AM05 run on HfSn2S2Se4 in Cm (remark: doubtful: the gap is so narrow that the bands may be inverted) finished: hole mass (harmonic mean over directions) = 0.336 m_e
HSEsol run on HgCdSe₂(112̄0) surface in P3m1, thickness t = 4.4 Å finished: ionization potential = 6.34 eV
DFT-PBE run on Cu2FeGeS4 in I-42m, Sb substituting for Ge, 1 in 4 (remark: not the ground state) finished: substitution energy = 1.07 eV
hybrid DFT (HSE06) run on wurtzite InSb in P63mc, (11-20) surface, 7.0 Å film finished: electron affinity = 4.02 eV [expt.: InSb (F-43m): electron affinity = 4.59 eV (300 K)]
HSE06@PBE run on CdZnSSe in R3m finished: computed widest gap near the Fermi level = 2.139 eV, computed gap between filled and empty levels = 2.139 eV [expt.: Cd0.5Zn0.5S0.5Se0.5 (wurtzite, P63mc): band gap = 2.45 eV (film, 300 K, optical transmission)]
DFT-PBEsol run on GaAlBi2 in P3m1, (11-20) surface, 4.5 Å film finished: ionization potential = 4.76 eV
DFT (r2SCAN) run on SnSi3 in R-3m, neutral Si vacancy (next to 1 Si and 3 Sn), 32-atom cell, Sn-rich finished: formation energy = 1.74 eV
hybrid DFT (HSE06) run on ZrTiO4 in I-4m2, (100) surface, 5.8 Å film finished: electron affinity = 3.43 eV
DFT-PBEsol run on Pb₂ZrTiO₆ in Amm2 (remark: doubtful) finished: mean electron effective mass = 0.46 electron masses
DFT-PBE run on CoCu(112̄0) surface in P6̄m2, thickness t = 7.4 Å finished: density of states within about 0.2 eV of the Fermi level = 1.026 states/eV per atom, largest spin moment on one atom = 1.798 μB
DFT-PBEsol run on TaRu(112̄0) surface in R3̄m, thickness t = 4.4 Å finished: surface energy = 2.68 J/m²
DFT-PBE run on TaC in P6₃mc, Taᵢ⁰, 32-atom simulation cell finished: density of states within about 0.4 eV of the Fermi level = 0.393 states/eV per atom
LAK run on H4NF in P63mc, C substituting for N, 1 in 6 finished: computed gap between filled and empty levels = 3.048 eV
PBE+rVV10L run on InGaSe₂, isolated sheet finished: mean electron effective mass = 0.17 electron masses
PET-OMAD-S (machine-learned potential) run on TaPbSe₂ in P6̄m2 finished: formation energy = -0.69 eV per atom
DFT (r2SCAN) run on AuBe in P213, Ga substituting for Au, 1 in 16 (remark: doubtful) finished: substitution energy = 0.21 eV